crystal & space group & case & measured & theory & remark & calculated E$_g$ (direct) [eV] \\
\hline
AuScSe$_2$ & No. 156 & +2.4% biaxial (11-20) strain at constant perpendicular cell length & - & r²SCAN+rVV10 & - & 0.170 \\
Zn$_2$STe & No. 160 & +1.6% biaxial (0001) strain at constant perpendicular cell length & - & PBE+D3 & - & 0.288 \\
Al$_3$As$_2$Sb & No. 119 & (001) plane strained biaxially by -2% & - & B3LYP & - & 2.494 \\
WMoSe$_2$Te$_2$ & No. 156 & sheared by +2.25% between the [11-20] and [0001] axes & - & GW (G0W0@PBE) & - & 1.567 \\
GaAlN$_2$ & No. 8 & (001) plane strained biaxially by +2.4% & - & DFT (PBE) & - & 2.435 \\
Cd$_4$S$_2$SeTe & No. 156 & - & - & DFT (PBE) & doubtful: the gap is so narrow that the bands may be crossed or inverted & 0.033 \\
wurtzite ZnTe & P63mc & +3% biaxial strain in the (0001) plane, other dimensions held & ZnTe (P63mc): band gap = 2.3 eV (nanostructure, micro-photoluminescence of single nanowires at room temperature) & PBE0@PBE & - & 2.637 \\
InBN2 & P3m1 & - & - & PBE0@PBE & - & 2.543 \\
In$_2$Al$_3$P$_3$As$_2$ & No. 160 & (0001) plane strained biaxially by +0.8% & - & RPBE & - & 1.239 \\
BiSbTe$_3$ & - & two-dimensional crystal & - & HSE06@PBE & - & 1.387 \\
stishovite (SiO2) & P42/mnm & - & optical gap = 8.75 eV (single crystal, 290 K, optical absorption threshold) & r2SCAN meta-GGA & - & 6.151 \\
AlBP2 & P3m1 & - & - & SCAN & - & 1.283 \\
BaPbTi$_2$O$_6$ & No. 123 & (110) plane strained biaxially by +2% & - & DFT (PBE) & - & 1.896 \\
Na2KBiF6 & Fm-3m & - & - & DFT (PBEsol) & - & 3.753 \\
wurtzite AlAs & No. 186 & +3% biaxial (0001) strain at constant perpendicular cell length & unstrained AlAs (zinc blende, F-43m): smallest direct gap = 3.03 eV (300 K) & GW (G0W0@PBE) & - & 1.994 \\
GaN & - & - & band gap = 3.34 eV & DFT-LDA & - & 1.701 \\
SnO$_2$ & No. 180 & - & SnO2 (rutile, P42/mnm): band gap = 3.6 eV (direct, low temperature) & revPBE & - & 2.180 \\
TiO$_2$ & No. 136 & in the unit cell of SnO$_2$ & unstrained TiO2 (anatase, I41/amd): smallest direct gap = 3.98 eV (experiment quoted from earlier work) & GW (G0W0@PBE) & - & 2.507 \\
AlGaPAs & No. 26 & at 1 GPa & - & SCAN & - & 1.596 \\
Cd$_4$HfSnO$_8$ & No. 10 & - & - & r2SCAN meta-GGA & - & 1.530 \\
MgZn$_2$O$_3$ & No. 8 & Cm ordering, 39% unlike pairs & MgZn2O3 (alloy, P63mc): band gap = 3.99 eV (film, optical transmission) & HSE06@PBE & - & 3.290 \\
NaI & Fm-3m & +1% biaxial strain in the (111) plane & unstrained NaI (Fm-3m): band gap = 5.9 eV (at an uncertain temperature) & TPSS & - & 3.822 \\
In2GaAl3P3As3 & Cm & - & - & DFT (PBEsol) & - & 1.260 \\
vacancy-ordered double perovskite Cs$_2$PbCl$_6$ & - & - & - & PBEsol+D3(BJ) & - & 1.163 \\